First-principles data

| Compound | Symmetry | System | Method | Remark | Result | lab value |
|---|---|---|---|---|---|---|
| Co₃Pd₂ | I4/mmm, no. 139 | (110) surface, 7.4 Å film | DFT (PBEsol) | - | surface energy γ 2.2 J m⁻² | - |
| Sr₂HfSnO₆ | I4/m, no. 87 | (100) surface, 5.8 Å film | DFT (PBE) | - | electron affinity χ 2.5 eV | - |
| Cs₂SnBrI₅ | I4mm, no. 107 | Nb(Sn), 1 in 4 | PBE0 | - | computed energy gap between occupied and unoccupied states 1.536 eV; total magnetization of the cell 1 Bohr magnetons; highest spin magnetic moment among all atomic sites 0.868 Bohr magnetons | - |
| In₂GaAlN₄ | Cm, no. 8 | (010) surface, 5.0 Å film | PET-OMat-S (machine-learned potential) | - | surface energy γ 1.5 J m⁻² | - |
| TiCo2Hg | Fm-3m | (110) surface, 6.4 Å film | DFT (PBE) | - | ⟨dNN⟩ 2.469 Å; z_max − z_min of the slab's atomic positions 5.296 Å; separation of the closest pair of atoms 2.376 Å | - |
| alpha-tin monoxide | P4/nmm, no. 129 | - | rev-vdW-DF2 | - | formation enthalpy -1.5 eV/atom | formation enthalpy -285.8 kJ/mol (298 K, Barin thermochemical tables) |
| MgZn₃Sn₂O₈ | R3̄m, no. 166 | - | DFT (PBE) | - | compression modulus 147 GPa | - |
| B20 nickel monosilicide | - | (001) surface, 11.2 Å film | DFT-LDA | doubtful: it includes the strain energy of another functional's geometry | surface energy γ 1.1 J m⁻² | - |
| AuCu3-type ScIn3 | Pm-3m | (111) surface, 5.1 Å film | DFT (PBE) | doubtful: it includes the strain energy of another functional's geometry | surface energy γ 0.6 J m⁻² | - |
| PbTaSi₂C₂Ge₂ | P2, no. 3 | - | DFT (PBE) | - | Si–neighbour distance averaged over the 2 closest atoms 1.886 Å; Ta–neighbour distance averaged over the 2 closest atoms 2.064 Å | - |
| YSc₂N₃ | Cmcm, no. 63 | (001) surface, 11.7 Å film | DFT (PBEsol) | doubtful: it includes the strain energy of another functional's geometry | surface energy γ 1.1 J m⁻² | - |
| zinc blende indium phosphide | F4̄3m, no. 216 | (110) surface, 4.2 Å film | PBE0@PBE | - | electron affinity χ 3.0 eV | electron affinity 4.38 eV (single crystal, (110) face, photoelectric threshold minus gap) |
| TiHfCN | P4/mmm | - | DFT (PBEsol) | - | density of states within about 0.2 eV of the Fermi energy 0.310 states/eV per atom; average electron speed at the Fermi level 6.456 10⁵ m/s | - |
| BN (boron nitride) | P6̄m2, no. 187 | sheet, 3 layers | DFT (r2SCAN) | - | computed bandgap 5.0 eV | BN (P-6m2): optical gap 6.1 eV (film, 1 layer, 10 K, deep-UV reflectance and photoluminescence) |
| rock salt scandium nitride | Fm3̄m, no. 225 | (001) surface, 17.9 Å film | DFT (PBE) | - | density of states within about 0.2 eV of the Fermi energy 0.018 states/eV per atom | - |
| KLaC₂O₆ | Cm, no. 8 | (010) surface, 5.2 Å film | PBE+D4 | - | E_vac − E_VBM 6.2 eV | - |
| hcp Zn | P63/mmc | (10-10) surface, 13.6 Å film | LDA (VWN) | doubtful: it includes the strain energy of another functional's geometry | surface energy γ 1.0 J m⁻² | Zn (P63/mmc): mean surface energy 0.83 J/m² (at melting point) |
| HfZrPtS₆ | - | sheet | DFT-LDA | - | electron affinity χ 5.1 eV | - |
| MnGe | P213 | - | DFT-LDA | - | net magnetization 0.5 Bohr magnetons per atom | saturation moment per atom 1 μB (cubic B20 (FeSi type), ceramic, high-field magnetisation) |
| MoReS₃Se | P3m1, no. 156 | under -3% of biaxial strain in the (0001) plane | SCAN | - | density of states within about 0.4 eV of the Fermi energy 0.260 states/eV per atom | - |
| LaY | P3m1 | (11-20) surface, 3.7 Å film | vdW-DF2 | - | workfunction 2.1 eV | - |
| InAlSb₂ | R3m, no. 160 | - | DFT (PBEsol) | - | average volume per atom 32 Å³/atom | - |
| Ag (silver) | - | (111) film, about 10 Å thick, with Sn for the outermost Ag | DFT (PBE) | - | workfunction 3.8 eV | - |
| HfZrTi₂O₈ | Cmm2, no. 35 | P(O) (site 2 of 4), 3.12% P | DFT (PBEsol) | - | total magnetization of the cell 1 Bohr magnetons; highest spin magnetic moment among all atomic sites 0.326 Bohr magnetons | - |
| orthorhombic magnesium silicon nitride | - | Ag(Mg), 1 in 8 | DFT (PBEsol) | doubtful | total magnetization of the cell 0.323 Bohr magnetons; highest spin magnetic moment among all atomic sites 0.082 Bohr magnetons | - |
| GaSe (gallium selenide) | - | neutral Se(Ga) in a sheet, 36-atom cell, Ga-rich | DFT (PBEsol) | - | E_form 4.0 eV | - |
| 4H-zinc selenide | - | (101̄0) surface, 3.4 Å film | DFT-LDA | - | electron affinity χ 3.9 eV | ZnSe (F-43m): electron affinity 3.9 eV |
| NbW₃ | P4/mmm, no. 123 | neutral V(Nb), 32-atom cell, Nb-rich | DFT (PBEsol) | - | E_form 4.9 eV | - |
| In₄AlPAs₄ | Cm, no. 8 | neutral Alᵢ, 30-atom cell | DFT (r2SCAN) | doubtful: the moment doesn't fit the electron count, so bands are partly filled on this k-mesh | total magnetization of the cell 0.556 Bohr magnetons; highest spin magnetic moment among all atomic sites 0.022 Bohr magnetons | - |
| tetragonal rutile tin dioxide | - | (100) surface, 4.8 Å film | PW91 | - | electron affinity χ 6.2 eV | SnO2 (P42/mnm): electron affinity 4.8 eV |
| Cd₂ZnS₂Se | Imm2, no. 44 | (100) surface, 8.1 Å film | DFT (PBEsol) | - | E_vac − E_VBM 5.9 eV | - |
| Sn2Ge2S4TeSe3 | - | sheet | rev-vdW-DF2 | doubtful: it includes the strain energy of another functional's geometry | mixing energy relative to isostructural SnGeS₂Se₂ and SnGeS₂Te₂ sheets 17.97 meV/atom | - |